Simulation summary

GFN1-xTB (tight binding) gives ordered Sn0.25Ge0.75 (P-4m2) (+2% biaxial strain in the (100) plane) a volume of 27 Å³/atom.

PBEsol predicts that C2 In1 Nb1 (P63mc) has a volume of 15 Å³/atom.

PET-OMat-S+D3(BJ) (machine-learned potential) predicts that Hf1 S6 Sn1 Zr1 (P3m1) (+2.25% biaxial strain in the (0001) plane) has a volume of 23 Å³/atom.

PET-OMat-S (machine-learned potential) predicts that C6 Si5 Ti1 (P3m1) (+1% uniaxial strain along [11-20]) has a volume of 11 Å³/atom.

PBEsol predicts that KZnInH6 (P-6m2) has a volume of 15 Å³/atom.

vdW-DF-C09 predicts that Ge2 Mg1 O7 Sn1 (C2) has a volume of 13 Å³/atom.

PBEsol predicts that ordered Sc0.4In0.2Al0.4N (C2/m) has a volume of 10 Å³/atom.

PET-MAD-S 1.6+D3(BJ) (machine-learned potential) predicts that NaH4N3C3O4 (P-1) (-2% uniaxial strain along [001]) has a volume of 10 Å³/atom. In the lab, unstrained NaH4N3C3O4 (P-1) shows a volume of 9.97 Å³/atom (296 K, diffraction).

rVV10 predicts that WO2 (P63/mmc) has a volume of 12 Å³/atom. Measurements on WO2 (P21/c) find a volume of 11.09 Å³/atom (diffraction).

PBEsol gives Ce1 Hf1 O4 (C2/c) a volume of 12 Å³/atom.

PBE gives Na3 O4 V1 (I-42m) (+2.4% biaxial strain in the (001) plane) a volume of 16 Å³/atom.

PET-MAD-S 1.6 (machine-learned potential) gives S3 W1 (Pm-3m) a volume of 25 Å³/atom.

r2SCAN predicts that Hf1 N1 Zr1 (Cmmm) (+1% uniaxial strain along [010]) has a volume of 16 Å³/atom.

LDA gives Hf1 S1 Se1 (P3m1) (+1% biaxial strain in the (0001) plane) a volume of 22 Å³/atom.

LDA gives Pd1 Ru1 Zn2 (Pmm2) a volume of 13 Å³/atom.

MACE-MPA-0 (machine-learned potential) predicts that La1 Si2 Zn3 (P6/mmm) (started as P63/m) has a volume of 18 Å³/atom.

PBEsol predicts that Ca1 Mn2 O4 (I41/a) (remark: not the ground state) has a volume of 12 Å³/atom. Experimentally, Ca1 Mn2 O4 (Pbcm) has a volume of 10.91 Å³/atom (300 K, diffraction).

PBEsol gives Co3Pd (Imm2) (spins alternating (100) planes) a volume of 12 Å³/atom.

PBE+D3(BJ) predicts that Hf1 Se4 Ta1 (P2/m) (+1.2% biaxial strain in the (100) plane) has a volume of 23 Å³/atom.

PBE predicts that YLuO3 (P3m1) (+2.4% biaxial strain in the (0001) plane) has a volume of 14 Å³/atom.

PBE predicts that Nb5 Ti2 (C2/m) (+1% biaxial strain in the (001) plane) has a volume of 18 Å³/atom.

MACE-MPA-0 (machine-learned potential) predicts that In3 N6 Sc2 Y1 (Cm) (+1.2% biaxial strain in the (001) plane) has a volume of 13 Å³/atom.

SevenNet-l3i5 (machine-learned potential) gives Al1 Cu1 O2 (R3m) a volume of 12 Å³/atom. When Al1 Cu1 O2 (R-3m) is measured, the volume is 10.04 Å³/atom (diffraction).

MACE-MPA-0 (machine-learned potential) gives Ga2AlP2As (P3m1) (-1% uniaxial strain along [1-100]) a volume of 22 Å³/atom.

LDA predicts that rutile-type SiO2 (-2.4% uniaxial strain along [110]) has a volume of 7 Å³/atom. In the lab, unstrained SiO2 (P42/mnm) shows a volume of 7.77 Å³/atom (diffraction).

LDA gives O8 Sc1 Ta2 Y1 (P2) (+1.5% uniaxial strain along [100]) a volume of 12 Å³/atom.

MACE-MPA-0 (machine-learned potential) gives O4 Si1 Ti1 (Cmmm) (+1.6% uniaxial strain along [100]) a volume of 9 Å³/atom.

PET-OMAD-S (machine-learned potential) gives ordered TiSi0.625Ge0.375 (P2/m) (+3% uniaxial strain along [001]) a volume of 15 Å³/atom.

LDA predicts that ordered NbAs0.25P0.75 (C2) (-1% biaxial strain in the (001) plane) has a volume of 15 Å³/atom.

PBEsol predicts that Ag2 Ru1 Ta1 (Imm2) (at 3 GPa) has a volume of 15 Å³/atom.

PBEsol predicts that ordered Hf0.5Ti0.5O2 (Pmmm) (-2.4% uniaxial strain along [100]) has a volume of 11 Å³/atom.

GFN1-xTB (tight binding) predicts that CuPt-ordered Ga2PAs (R3m) (+2% uniaxial strain along [11-20]) has a volume of 23 Å³/atom.